Simulation summary

r2SCAN predicts that InZrS2 (space group P63/mmc) has an energy of formation of -1.29 eV/atom.

r²SCAN+U predicts that MgNiFeO$_{4}$ (space group Imma, no. 74) has a net moment of 0.86 μB/atom.

r2SCAN gives MgCuSn (space group Pnma, no. 62) a volume of 18.9 Å³/atom. When MgCuSn (F-43m) is measured, the volume is 20.09 Å³/atom (diffraction).

r2SCAN predicts that YMgScSe$_{4}$ (space group Imma, no. 74) has a calculated band gap of 1.63 eV.